First-principles data

When orthorhombic copper vanadium selenide (space group Pmn2₁) is calculated with r2SCAN meta-GGA (remark: without LO-TO splitting), the highest phonon wavenumber at q = 0 (without LO–TO splitting) is 370 cm-1. Experiment gives Cu3VSe4 (P-43m) a highest zone-centre phonon of 343.3 cm⁻¹ (nanostructure, Raman). When Sm3WO6(BO3) (space group P63) is calculated with r2SCAN meta-GGA (remark: without LO-TO splitting), the highest phonon wavenumber at q = 0 (without LO–TO splitting) is 1329 cm-1. When tetragonal NaLaOS (space group P4/nmm) is calculated with r2SCAN+rVV10 (remark: without LO-TO splitting), the highest phonon wavenumber at q = 0 (without LO–TO splitting) is 487 cm-1. We ran r2SCAN+rVV10 on tetragonal ordered NaIn₀.₅Al₀.₅S₂ (space group I4̄) (remark: without LO-TO splitting) and found that its highest phonon wavenumber at q = 0 (without LO–TO splitting) is 451 cm-1.